{"compound": "Ga3AlPAs3", "space_group": "Pmm2, #25", "system": "+3% [100] uniaxial strain", "method": "r²SCANh", "computed E_g^dir [eV]": 1.811}
{"compound": "C22H15Br2O6P", "space_group": "P1, #1", "method": "HSE06+D3(BJ)", "computed E_g^dir [eV]": 4.384}
{"compound": "CaRuO4", "space_group": "I41/amd", "system": "-3% biaxial strain in the (001) plane", "method": "HSE06", "computed E_g^dir [eV]": 2.510, "maximum site-projected spin moment [Bohr magnetons]": 0.787}
{"compound": "HgZn5S5Se", "space_group": "P3m1, #156", "system": "-2.4% [0001] uniaxial strain", "method": "M11", "computed E_g^dir [eV]": 6.773, "median energy of optical transitions [eV]": 12.05}
{"compound": "C48H20Cl4", "space_group": "P-1, #2", "method": "LC-ωPBE", "computed E_g^dir [eV]": 6.760}
{"compound": "Ag2CaSiSSe3", "space_group": "Cm, #8", "method": "M06", "computed E_g^dir [eV]": 3.146}
{"compound": "AuCl3", "space_group": "P21/c, #14", "method": "PBE0@PBE", "computed E_g^dir [eV]": 3.279}
{"compound": "LiAgIn2Se4", "space_group": "I-4", "system": "+1% biaxial strain in the (100) plane", "method": "HSE06", "computed E_g^dir [eV]": 1.762, "hole effective mass (harmonic mean over directions) [m₀]": 0.436, "strain energy per atom [meV/atom]": 0.726, "avg. in-plane stress (+ = tension) [GPa]": 0.423}
{"compound": "Ca2AgBiSe4", "space_group": "P2/m, #10", "method": "sX-LDA", "computed E_g^dir [eV]": 1.430}
{"compound": "Pb2Se3", "space_group": "C2/c", "method": "M06-SX", "computed E_g^dir [eV]": 1.282}
{"compound": "CCl2F3I", "space_group": "Cmce, #64", "system": "+2.4% [001] uniaxial strain", "method": "SOGGA11-X", "computed E_g^dir [eV]": 5.262}
{"compound": "SnTiBr6", "space_group": "Fm-3m, #225", "method": "LDA", "computed E_g^dir [eV]": 1.288}
{"compound": "C2N2S", "space_group": "Pbca, #61", "method": "r²SCAN0", "computed E_g^dir [eV]": 5.936}
{"compound": "monoclinic As2Te3", "system": "(100)-plane biaxial strain: -2.4%, cell clamped out of plane", "method": "rev-vdW-DF2", "remark": "doubtful: the gap is so narrow that the bands may be crossed or inverted", "computed E_g^dir [eV]": 0.261, "observed": "unstrained As2Te3 (C2/m): band gap = 0.43 eV"}
{"compound": "UCdO4", "space_group": "Cmmm, #65", "method": "r2SCAN", "computed E_g^dir [eV]": 2.269}
{"compound": "Ga6PAs5", "space_group": "C2, #5", "system": "uniaxially strained by +3% along [100], zero transverse strain", "method": "PBEsol", "computed E_g^dir [eV]": 0.337}